First-principles data

Measurements on unstrained SiC (F-43m) find a volume of 10.35 Å³/atom (diffraction). At the non-SCC DFTB (tight binding) level, 3C-silicon carbide ((001)-plane biaxial strain: -2%) shows a volume per atom of 10.2 Å³ per atom.
According to GGA-PBEsol, magnesium zinc oxide (Mg2ZnO3) in P-3m1 ([0001] axis strained uniaxially by -1.5%) has a theoretical Eg of 3.13 eV.
According to r²SCAN+D3(BJ), W2Mo2S3Te5 in Pm ([100] axis strained uniaxially by -0.75%) has a longest W bond length in the first coordination shell of 2.719 Å and a ⟨ε⊥⟩ of 0.152 %.
At the CHGNet 0.3.0+D3(BJ) (machine-learned potential) level, Ga3P2As in P3m1 (+1.6% equibiaxial strain in (0001), other strain components zero) shows an energy relative to the unstrained structure of 5.913 meV per atom and an average in-plane normal stress (+ tensile, − compressive) of 2.600 GPa.
At the GGA-PBEsol level, RuAl2 in P-3m1 (remark: doubtful: differences from other cells or methods may come from unequal k-meshes, smearings or other settings; without LO-TO splitting) shows a highest phonon wavenumber at q = 0 (without LO–TO splitting) of 350 1/cm.
According to MACE-MPA-0+D3(BJ) (machine-learned potential), YLuAl2O6 in P-3m1 (+0.8% biaxial strain in the (10-10) plane) has a volume per atom of 11.6 Å³ per atom.
At the r²SCAN+rVV10 level, B2 AgCd shows a mean density of states in a window of roughly ±0.2 eV centred on EF of 0.242 states/eV per atom.
When unstrained ZrO2 (tetragonal, P42/nmc) is measured, the band gap is 5.8 eV. At the HSE06@PBE level, tetragonal zirconia (+3.6% equibiaxial strain in (001), other strain components zero) shows a theoretical Eg of 5.44 eV.
At the DFT-LDA level, SrFePbBi in I4/mmm (remark: not the ground state) shows a volume per atom of 25.8 Å³ per atom.
According to HSE06@PBE, silver aluminum selenide (AgAl5Se8) in F-43m ((001)-plane biaxial strain: -1.5%) has a theoretical Eg of 1.38 eV.
At the GGA-PBEsol level, silver chromium hafnium sulfide (AgCrHfS4) in P2/m ([100] axis strained uniaxially by -0.8%) shows a max. atomic spin moment ms of 2.757 Bohr magnetons, an energy relative to the unstrained structure of 0.421 meV per atom and a stress along the uniaxial loading direction (positive for tension) of -0.819 GPa.
According to RPBE, intermetallic RuNiAg2 in P4/mmm has a magnetization M of 0.51 μB/atom.
According to CHGNet 0.3.0 (machine-learned potential), MnCoW2O8 in P2 (-2.25% uniaxial strain along [001]) has a volume per atom of 11.8 Å³ per atom.
According to PET-MAD-S 1.6 (machine-learned potential), SnGeSb4Te8 in Cm ([001] axis strained uniaxially by +1%) has a volume per atom of 34.5 Å³ per atom.
According to HSE06 hybrid DFT, hafnium zirconium oxide (HfZr3O8) in P2 has a theoretical smallest direct gap of 6.087 eV.
According to GGA-PBE, hcp Fe in P63/mmc (+1.5% biaxial strain in the (0001) plane, other dimensions held) has a mean density of states in a window of roughly ±0.2 eV centred on EF of 1.229 states/eV per atom and a mean Fermi speed of 3.645 10⁵ m/s.
At the GGA-PBEsol level, NaSi2N3 in Cmc21 (-2.4% uniaxial strain along [010], other dimensions held) (remark: without LO-TO splitting) shows a highest phonon wavenumber at q = 0 (without LO–TO splitting) of 1118 1/cm.
According to HSE06@PBE, SnPtS4 in Imma has a theoretical smallest direct gap of 1.814 eV.
According to PET-OMAD-S (machine-learned potential), hafnium tungsten molybdenum nitride (Hf2WMoN4) in C2/m has a volume per atom of 10.7 Å³ per atom.
At the GGA-PBEsol level, TiWSn4 in Fdd2 (+1.5% biaxial strain in the (001) plane) shows a volume per atom of 21.2 Å³ per atom.
At the GGA-PBE level, titanium zirconium nitride (TiZr3N4) in Cmmm shows a heat of formation of -1.72 eV per atom.
At the PET-OMat-S (machine-learned potential) level, barium iron tin oxide (Ba2FeSnO6) in Cmmm (remark: doubtful) shows a volume per atom of 14.0 Å³ per atom.
At the GGA-PBEsol level, RuCrCoSi in F-43m shows a C12 of 237.6 GPa, a C44 of 133.8 GPa, a max. atomic spin moment ms of 1.821 Bohr magnetons, a Hill-averaged Poisson ratio of 0.362, a longitudinal sound speed in the polycrystalline material of 6.579 km/s and a transverse sound velocity vt of the polycrystalline aggregate of 3.056 km/s.
According to PET-OMat-S (machine-learned potential), intermetallic Mn2Co in Fmmm has a B0 of 186 GPa.
At the revTPSS level, MnFe2 in P-3m1 (-1.5% biaxial strain in the (10-10) plane) shows a mean density of states in a window of roughly ±0.2 eV centred on EF of 1.043 states/eV per atom, a mean Fermi speed of 3.142 10⁵ m/s, a spin polarisation near the Fermi level of 51.19 % and a max. atomic spin moment ms of 2.072 Bohr magnetons.
According to SCAN, Ca2Mg4AsBi3 in Cm (remark: doubtful: it includes the strain energy of another functional's geometry) has a heat of formation of -0.71 eV per atom.
According to PBE+D3(BJ), TaRe3S6Te2 in P-6m2 has a volumetric mass density of 8.654 g cm⁻³, an average nearest-neighbor distance ⟨dNN⟩ of 2.492 Å, a unit cell dimension a of 3.280 Å, a lattice constant c of 24.44 Å and a ⟨d⟩ from the Re site to its 6 NNs of 2.502 Å.
According to r2SCAN meta-GGA, TiIr2PtSi4 in Pm (-2% uniaxial strain along [010]) has a mean density of states in a window of roughly ±0.2 eV centred on EF of 0.441 states/eV per atom, an energy relative to the unstrained structure of 1.544 meV per atom and a stress along the uniaxial loading direction (positive for tension) of -1.551 GPa.
At the GGA-PBEsol level, InBi (indium bismuthide) in Pmmn ((001)-plane biaxial strain: -1%) shows a total density of states (TDOS) at EF of 0.440 states/eV per atom, an energy relative to the unstrained structure of 1.863 meV per atom and an average in-plane normal stress (+ tensile, − compressive) of -0.977 GPa.
According to DFT-LDA, AgGaSeTe in Cm ([001] axis strained uniaxially by -1.6%) has a volume per atom of 21.8 Å³ per atom.
At the GGA-PBEsol level, hafnium niobium nitride (Hf4NbN5) in R-3m shows a volume per atom of 11.2 Å³ per atom.
At the DFT-LDA level, intermetallic Ni2CuAg in F-43m shows a heat of formation of 0.26 eV per atom.